First-principles data

Compound & Symmetry & System & Functional & Remark & Result & expt. \\
\hline
orthorhombic GeS & Pnma & +4.5% shear strain between [010] and [100] & BEEF-vdW & - & E$_{strain}$ 1.803 meV per atom; shear stress τ 0.531 GPa & - \\
rhombohedral Mg$_2$NbO$_6$Sc & R3 & - & PBEsol & - & C13 97.33 GPa; C33 255.6 GPa; C44 82.36 GPa; ν$_H$ 0.282; isotropic aggregate V$_P$ 8.004 km s⁻¹; transverse sound velocity v$_t$ of the polycrystalline aggregate 4.413 km s⁻¹ & - \\
hexagonal gallium(II) sulfide & P6$_3$/mmc & - & HSE06+D3(BJ) & - & calculated bandgap energy 0.00 eV & GaS (hexagonal, P63/mmc): band gap 2.59 eV (indirect) \\
cubic Gd$_3$OSc & Pm$\bar{3}$m & - & PBEsol & not the ground state & C44 49.13 GPa; largest local spin magnetic moment μ$_{spin}$ 6.950 Bohr magnetons; ν$_H$ 0.259; isotropic aggregate V$_P$ 3.941 km s⁻¹; transverse sound velocity v$_t$ of the polycrystalline aggregate 2.249 km s⁻¹; Debye temperature from elastic wave velocities 263.6 K & - \\
SrCa2Se3 & P-3m1 & - & LDA & - & electron effective mass 0.35 m₀ & - \\
cubic scandium niobate & F$\bar{4}$3m & - & SevenNet-0+D3(BJ) (machine-learned potential) & - & isotropic aggregate V$_P$ 6.604 km s⁻¹; transverse sound velocity v$_t$ of the polycrystalline aggregate 2.211 km s⁻¹; Debye temperature from elastic wave velocities 244.0 K & - \\
monoclinic PtS$_6$SnW & Cm & - & r²SCAN+rVV10 & - & volume 20.7 Å³ per atom & - \\
monoclinic Ge$_2$MoSi$_2$Ta & C2/m & - & PBEsol & - & lowest zone-centre optic mode frequency (negative when imaginary) 145.5 1/cm; electron-phonon coupling strength λ 0.234; electronic MFP λ$_e$ (T = 300 K) 11.16 nm & - \\
Ga2TaAsO8 & Cmmm & -3.6% biaxial strain in the (010) plane, other dimensions held & HSE06 & - & calculated bandgap energy 3.58 eV & - \\
tetragonal GaN$_3$Sc$_2$ & I4/mmm & - & PBEsol & without LO-TO splitting & highest optical phonon frequency at Γ 648 1/cm & - \\
Sr2ScSbO6 & R-3 & - & r2SCAN & - & static relative permittivity 21.3 & Sr2ScSbO6 (tetragonal): static permittivity 12.5 (at 1 MHz) \\
triclinic Al$_4$Br$_4$S$_2$SeTe & P1 & - & rVV10 & - & electron effective mass 0.42 m₀ & - \\
orthorhombic magnesium dititanate & Cmcm & - & PET-OMat-S (machine-learned potential) & without LO-TO splitting & highest optical phonon frequency at Γ 966 1/cm & highest zone-centre phonon 784 cm⁻¹ (at room temperature, by Raman spectroscopy, on a powder) \\
BaAg2SiSe4 & I-42m & - & r²SCAN+D3(BJ) & - & ΔE$_f$ -0.92 eV atom⁻¹ & - \\
NiAlIn & F-43m & - & PBEsol & - & maximum phonon frequency at Γ (simulation cell) 257.2 1/cm; energy of mixing ΔE$_{mix}$ (reference states: NiIn$_2$ and NiAl$_2$, both in space group Fm$\bar{3}$m) 59.74 meV per atom & - \\
cubic CuInLaSr & F$\bar{4}$3m & - & r2SCAN & - & ΔE$_f$ -0.26 eV atom⁻¹ & - \\